Computed values

HfIrNiSi2 in Cccm, on the lattice of HfCoNiSi2 / LDA / density of states within about 0.2 eV of the Fermi level 0.354 states/eV per atom
cubic HfNi4Zn in F-43m / SOGGA / density of states within about 0.2 eV of the Fermi level 0.682 states/eV per atom
tetragonal Zr5WZn2 in I4/mmm, under biaxial strain of -1% in the (110) plane / GGA-PBEsol / density of states within about 0.2 eV of the Fermi level 1.062 states/eV per atom / energy relative to the unstrained cell 1.001 meV/atom / mean in-plane stress, positive in tension -0.834 GPa
CoCu5 in Cmmm, at 5 GPa / r²SCAN / density of states within about 0.2 eV of the Fermi level 0.343 states/eV per atom / spin polarisation near the Fermi level -17.25 % / largest spin moment on one atom 1.817 μB
InAlS3 in Pm-3m / HSE (remark: doubtful) / density of states within about 0.2 eV of the Fermi level 0.534 states/eV per atom
tetragonal Pt4Ag3Sn in I4/mmm, under biaxial strain of +2.4% in the (110) plane / HSE (remark: doubtful: the k-mesh, or the interpolation on it, may be too coarse) / density of states within about 0.2 eV of the Fermi level 0.323 states/eV per atom
HfRu2TiN2 in Pm, on the lattice of HfZr2TiN2 / GGA-PBEsol / density of states within about 0.2 eV of the Fermi level 0.385 states/eV per atom
NbGe in Immm, +1.5% uniaxial strain along [100] / GGA-PBEsol / density of states within about 0.2 eV of the Fermi level 0.300 states/eV per atom / mean Fermi velocity 3.227 10⁵ m/s / energy relative to the unstrained cell 1.369 meV/atom / uniaxial stress, positive in tension 1.991 GPa
gamma′-Co4N / vdW-DF2 / density of states within about 0.2 eV of the Fermi level 1.468 states/eV per atom / spin polarisation near the Fermi level -80.58 % / largest spin moment on one atom 1.916 μB; vs measured: Co4N (Pm-3m): ordered moment 1.43 μB (film, for Co, 300 K, XMCD)
orthorhombic Ba2RhPdSn4 in Amm2 / TPSS (remark: doubtful: the k-mesh, or the interpolation on it, may be too coarse) / density of states within about 0.2 eV of the Fermi level 0.456 states/eV per atom
tetragonal Pd2Pt2Al in I4/mmm, +2% strain applied along the [100] axis / r²SCAN / density of states within about 0.2 eV of the Fermi level 0.935 states/eV per atom / energy relative to the unstrained cell 2.225 meV/atom / uniaxial stress, positive in tension 2.190 GPa
orthorhombic ordered Mg0.5Cd0.5SnO2 in Cmmm, with the lattice vectors of MgCdZn2O4 / r²SCAN / density of states within about 0.2 eV of the Fermi level 0.252 states/eV per atom
monoclinic CuIrI6 in C2/m / r²SCAN+D3(BJ) / density of states within about 0.2 eV of the Fermi level 0.720 states/eV per atom
tetragonal FeRhPdMn in I-4m2 / GGA-PBEsol / density of states within about 0.2 eV of the Fermi level 0.747 states/eV per atom / mean Fermi velocity 3.092 10⁵ m/s / spin polarisation near the Fermi level 34.79 % / largest spin moment on one atom 3.311 μB
monoclinic SnReS4 in P2/m / rev-vdW-DF2 / density of states within about 0.2 eV of the Fermi level 0.626 states/eV per atom
tetragonal Sc3HfCd4 in P4/mmm, with the lattice vectors of Sc3HfZn4 / optPBE-vdW / density of states within about 0.2 eV of the Fermi level 1.082 states/eV per atom
ThCr2Si2-type BaRu2As2 / LDA / density of states within about 0.2 eV of the Fermi level 0.344 states/eV per atom
orthorhombic Ag3CuRu2 in Amm2, under biaxial strain of -0.75% in the (001) plane / r²SCAN / density of states within about 0.2 eV of the Fermi level 0.669 states/eV per atom / spin polarisation near the Fermi level -49.62 % / largest spin moment on one atom 1.861 μB / energy relative to the unstrained cell 1.353 meV/atom / mean in-plane stress, positive in tension -1.777 GPa
tetragonal Cr3C2 in P4/mbm, ε_biax = +1.5% in the (110) plane, all other strains zero / r²SCAN / density of states within about 0.2 eV of the Fermi level 0.912 states/eV per atom / energy relative to the unstrained cell 8.941 meV/atom / mean in-plane stress, positive in tension 11.02 GPa
tetragonal Ba2Pb2As2O in I4/mmm / MS-PBEl / density of states within about 0.2 eV of the Fermi level 0.135 states/eV per atom
orthorhombic Ni3Cu3Ga2 in Pmmm / vdW-DF3-opt2 / density of states within about 0.2 eV of the Fermi level 0.357 states/eV per atom
monoclinic SeTe in C2/m, under biaxial strain of -2% in the (001) plane / optPBE-vdW / density of states within about 0.2 eV of the Fermi level 0.298 states/eV per atom / mean Fermi velocity 7.559 10⁵ m/s / energy relative to the unstrained cell 4.516 meV/atom / mean in-plane stress, positive in tension -1.158 GPa
CrB-type ScSi, under biaxial strain of +2% in the (100) plane / vdW-DF3-opt1 / density of states within about 0.2 eV of the Fermi level 0.585 states/eV per atom / mean Fermi velocity 3.923 10⁵ m/s
Al4NP2Sb in Pmm2, on the lattice of Ga4NP2Sb / GGA-PBEsol / density of states within about 0.2 eV of the Fermi level 0.202 states/eV per atom